With LDA, we obtain for Mg3Y3PtCu2 (space group P-62m) a volume of 20.0 Å³/atom.
With GGA-PBEsol, we obtain for PbBiAsO5 (space group No. 2) a volume of 16.0 Å³/atom.
With LDA, we obtain for Li4Ga4Se7Te (space group No. 156) (remark: doubtful: it includes the strain energy of another functional's geometry) an energy of formation of -0.53 eV/atom.
With r²SCAN, we obtain for Fr3RbAg4 (space group Pmmm) a volume of 43.8 Å³/atom.
With r²SCAN, we obtain for BSiSbN4 (space group No. 146) a volume of 14.6 Å³/atom.
Calculations on PbHfSiO5 (space group No. 15) with r²SCAN yield an energy of formation of -2.95 eV/atom.
With GGA-PBEsol, we obtain for Ag4C4N4Te3S (space group Pm) (+1.5% biaxial strain in the (001) plane) (remark: doubtful) an extinction coefficient at 589 nm of 0.157.
Calculations on the hafnium iron silicide HfFeSi (space group No. 129) with GGA-PBEsol yield a volume of 14.6 Å³/atom.
With SCAN+rVV10, we obtain for Ge (germanium) (space group No. 96) a volume of 20.5 Å³/atom. In experiments on it, the volume is 20.45 Å³/atom (diffraction).
With RPA@r2SCAN, we obtain for MgTaRu2 intermetallic (space group No. 225) an energy of formation of -0.33 eV/atom.
With PET-OMat-S (machine-learned potential), we obtain for the zirconium aluminum carbide Zr3AlC (space group No. 221) ((001) biaxial strain, ε_∥ = +1%, ε_⊥ = 0) an energy relative to the unstrained cell of 3.555 meV/atom and a mean in-plane stress, positive in tension of 3.017 GPa.
With N12, we obtain for CdHg3STe3 (space group Amm2) (remark: without LO-TO splitting) a top optical phonon of 212 cm-1.